First-principles data

In5GaAs3Sb3 [Pm]; DFT-PBEsol; a-axis lattice constant: 7.655 Å; b-axis lattice constant: 4.406 Å; c-axis lattice parameter: 10.81 Å
ZnMg3O4 [P2/m]; DFT-r2SCAN; a-axis lattice constant: 5.169 Å; b-axis lattice constant: 2.986 Å; c-axis lattice parameter: 9.901 Å
zinc-blende SiGe; DFT-r2SCAN; a-axis lattice constant: 5.544 Å; density: 3.925 g/cm³; mean nearest-neighbor separation: 2.401 Å; smallest separation between two non-hydrogen atoms: 2.401 Å
NiCu2Al3 [P-3m1]; DFT-PBEsol; a-axis lattice constant: 4.132 Å; c-axis lattice parameter: 5.066 Å; density: 5.912 g/cm³; mean nearest-neighbor separation: 2.507 Å; shortest interatomic distance: 2.497 Å
cubic perovskite AlYO3 [Pm-3m]; DFT-PBEsol; a-axis lattice constant: 3.672 Å; density: 5.494 g/cm³; mean nearest-neighbor separation: 1.988 Å; average distance between Y and its 12 nearest neighbours: 2.597 Å; vs experiment: AlYO3 (orthorhombic perovskite, Pnma): density 5.35 g/cm³
Tl3Gd [Pm-3m]; DFT-PBE; a-axis lattice constant: 4.806 Å; density: 11.52 g/cm³; mean nearest-neighbor separation: 3.399 Å; shortest interatomic distance: 3.399 Å; vs experiment: a = 4.69 Å (diffraction)
NbZrN2 [P3m1]; DFT-PBEsol; a-axis lattice constant: 3.042 Å; c-axis lattice parameter: 5.515 Å
AlGaS3 [C2/m]; DFT-r2SCAN; a-axis lattice constant: 15.37 Å; b-axis lattice constant: 3.616 Å; c-axis lattice parameter: 6.980 Å; density: 3.388 g/cm³; mean nearest-neighbor separation: 2.293 Å; conventional unit cell angle β: 102.8 deg
ZnMgCd2S3Te [Pm], In_Cd defect (next to 3 S and 1 Te), sublattice concentration 1/8; DFT-r2SCAN; a-axis lattice constant: 6.813 Å; b-axis lattice constant: 4.210 Å; c-axis lattice parameter: 7.182 Å; doped-site bond distance d_avg, averaged over the 4 nearest neighbours: 2.689 Å; change in average atomic volume: 1.155 %
Ti3HfN2 [Pmn2_1], C_N defect (next to 2 Hf and 4 Ti), x_C = 12.5%; DFT-r2SCAN; a-axis lattice constant: 3.099 Å; b-axis lattice constant: 10.08 Å; c-axis lattice parameter: 5.059 Å; doped-site bond distance d_avg, averaged over the 6 nearest neighbours: 2.155 Å; change in average atomic volume: 0.767 %
NbTaHfC3 [I4mm]; DFT-r2SCAN; a-axis lattice constant: 3.199 Å; c-axis lattice parameter: 13.56 Å
SrCu2As2 [I4/mmm]; DFT-r2SCAN; a-axis lattice constant: 4.188 Å; c-axis lattice parameter: 10.84 Å; density: 6.370 g/cm³; mean nearest-neighbor separation: 2.628 Å; shortest interatomic distance: 2.466 Å; vs experiment: a = 4.272, c = 10.2 Å (ThCr2Si2-type tetragonal, 300 K, powder XRD)
SiC [P3m1], B substituting for C (site 4 of 5), 1 in 20; DFT-r2SCAN; a-axis lattice constant: 3.085 Å; c-axis lattice parameter: 12.67 Å; doped-site bond distance d_avg, averaged over the 4 nearest neighbours: 1.944 Å; change in average atomic volume: 1.132 %
Pd2WTiSi4 [P4/mmm]; DFT-PBEsol; a-axis lattice constant: 4.143 Å; c-axis lattice parameter: 6.440 Å
LaMnSi [P4/nmm]; DFT-PBE; a-axis lattice constant: 4.009 Å; c-axis lattice parameter: 7.802 Å; vs experiment: a = 4.181 Å
Cu8SbAs3 [Amm2], Sn_As defect (site 1 of 2), sublattice concentration 1/6; DFT-PBE; a-axis lattice constant: 3.884 Å; b-axis lattice constant: 7.803 Å; c-axis lattice parameter: 12.10 Å; doped-site bond distance d_avg, averaged over the 9 nearest neighbours: 2.750 Å; change in average atomic volume: 1.686 %